Computed values

ordered In0.75Ga0.25Se0.75S0.25, 2D form
functional: PBE
remark: doubtful
E_vac − E_CBM: 4.39 eV

Ge2Sb2SeSTe3 (Cm), at 4 GPa
functional: PBEsol
theoretical bandgap energy: 0.00 eV

Si5 Sn1 (No. 44), biaxial ε_∥ = -1%, (001) plane
functional: PET-OMAD-S (machine-learned potential)
mean atomic volume: 21.8 Å^3/atom

manganese(IV) oxide (MnO2) (No. 102), biaxial ε_∥ = +3%, (001) plane
functional: PBE
mean atomic volume: 9.8 Å^3/atom
lab value: unstrained MnO2 (P42/mnm): volume = 9.25 Å³/atom (diffraction)

Bi2 Mn3 Zr3 (No. 155), at the lattice parameters of Zr3Mo3Bi2
functional: PBE
⟨d_NN⟩: 2.769 Å
avg. NN distance at the Mn site (14 neighbors): 3.181 Å

C3 N1 Zr4 (No. 166), biaxial ε_∥ = +1.6%, (10-10) plane
functional: WC
density of states within about 0.2 eV of the Fermi energy: 0.174 states/eV per atom

N4 Nb2 Ta1 Zr1 (No. 166)
functional: MACE-MPA-0 (machine-learned potential)
mean atomic volume: 11.3 Å^3/atom

aluminium nitride (AlN) (No. 225), P = 6 GPa
functional: PW91
harmonic average of the effective mass of holes over crystal directions: 0.584 m0

Hf2 O8 Pb1 Si1 (No. 156)
functional: SevenNet-0 (machine-learned potential)
lowest Γ-point phonon frequency excluding acoustic modes (imaginary reported as negative): -86.98 cm⁻¹

ordered TiSi0.5Ge0.5 (No. 47)
functional: rSCAN
density of states within about 0.2 eV of the Fermi energy: 0.528 states/eV per atom
⟨v_F⟩: 3.885 10⁵ m/s

Fe3 Mn1 N1 (No. 123), strained +6.75% in shear between [001] and [110]
functional: PBEsol
net magnetization: 1.66 μB/atom

Al3 Co1 (No. 221), ε_[111] = -1.5%, uniaxial
functional: PBEsol
density of states within about 0.2 eV of the Fermi energy: 0.366 states/eV per atom
strain-induced change in total energy: 1.725 meV atom⁻¹

gadolinium copper oxide (Gd2CuO4) (No. 139)
functional: r²SCAN+D3(BJ)
net magnetization: 2.01 μB/atom

ordered Cd0.5Hg0.5O (No. 123), biaxial ε_∥ = +1.5%, (001) plane
functional: PBE
mean atomic volume: 14.5 Å^3/atom
lab value: unstrained Cd0.5Hg0.5O (C2/m): volume = 15.04 Å³/atom (diffraction)

Nb1 O6 Pb2 Zr1 (No. 123)
functional: r2SCAN
E_f: -2.45 eV/atom

ordered Ta0.5Nb2.5Mo3Al2 (No. 5), biaxial ε_∥ = -2.4%, (001) plane
functional: r2SCAN
mean atomic volume: 15.7 Å^3/atom